Q: What does GLLB-SC give for Be3Zn3S4Se2 (space group Cm) (+0.5% uniaxial strain along [001])?
A: The electron band mass is 0.24 m₀.

Q: What does revPBE give for L10 NiPt?
A: The calculated Eg is 0.00 eV.
In the lab, Pt0.5Ni0.5 (alloy, disordered fcc, Fm-3m) shows a band gap of 0 eV (a metal, no gap).

Task: estimate the SevenNet-l3i5 (machine-learned potential) result for Cs2AgF4 (space group I4/mmm).
Answer: mean atomic volume 22.1 Å³ per atom
Measurements on it find a volume of 21.27 Å³/atom (diffraction).

Q: What does SevenNet-l3i5 (machine-learned potential) give for LaB12Si (space group P4/mmm)?
A: The softest optical mode frequency at q = 0 (negative if unstable) is -242.2 cm^-1.

Q: What does PBE give for Ta2Nb4C3 (space group P-3m1) (+1.5% uniaxial strain along [1-100], other dimensions held)?
A: The average nearest-neighbor distance is 2.199 angstrom, the minimum first-shell coordination distance d_min of Ta is 2.197 angstrom and the distance from tantalum to the furthest atom in its first coordination sphere is 2.214 angstrom.

Task: estimate the PBEsol result for Zr2SiGe (space group Pmn2_1) (-2% biaxial strain in the (001) plane).
Answer: distance from zirconium to the furthest atom in its first coordination sphere 2.960 angstrom and lattice strain Δd/d0 of the (001) planes 1.092 %

Task: estimate the r2SCAN result for AgCu2Al (space group R-3m) (at 4.5 GPa).
Answer: lattice constant a 4.205 angstrom, c-axis length 20.72 angstrom, calculated density 8.227 g/cm³, average nearest-neighbor distance 2.510 angstrom and average distance from the Al site to its 14 nearest neighbors 2.755 angstrom

Q: What does r2SCAN+rVV10 give for RbNaPb2I6 (space group P4/mmm)?
A: The electron band mass is 0.15 m₀.

Task: estimate the PBEsol result for Ta2MnFe (space group P4/mmm).
Answer: density of states within about 0.2 eV of the Fermi energy 0.661 states/eV per atom, average band velocity magnitude at EF 3.680 10⁵ m/s, spin polarization near EF 57.74 % and largest local spin magnetic moment μ_spin 0.939 μ_B

Q: What does AM05 give for wurtzite aluminum antimonide (+2.25% shear strain between [11-20] and [0001])?
A: The energy difference ΔE with respect to the unstrained lattice is 1.076 meV per atom and the σ_shear is 0.520 GPa.

Q: What does PBEsol give for NiAu (space group C2/m) (-3% biaxial strain in the (100) plane) (remark: doubtful)?
A: The energy difference ΔE with respect to the unstrained lattice is 25.68 meV per atom.

Q: What does PBEsol give for cupric oxide (space group R-3m) (on the lattice of NiO)?
A: The density of states within about 0.4 eV of the Fermi energy is 0.724 states/eV per atom.

Task: estimate the PBE result for LiNbO3-type MgTiO3 (space group R3c).
Answer: static dielectric constant ε0 23.1
In experiments on MgTiO3 (R-3), the static permittivity is 16.

Task: estimate the PBE result for Sr2ZrRuO6 (space group I4/m) (-1.6% biaxial strain in the (100) plane).
Answer: c-axis length 8.033 angstrom, calculated density 5.912 g/cm³, average nearest-neighbor distance 2.116 angstrom, minimum first-shell coordination distance d_min of Zr 2.048 angstrom, distance from zirconium to the furthest atom in its first coordination sphere 2.086 angstrom and lattice strain Δd/d0 of the (100) planes 1.414 %

Task: estimate the LDA result for PtMoS2Te2 (space group P3m1).
Answer: density of states within about 0.2 eV of the Fermi energy 0.464 states/eV per atom

Task: estimate the PBEsol result for a sheet of CdCu3O4.
Answer: density of states within about 0.2 eV of the Fermi energy 0.285 states/eV per atom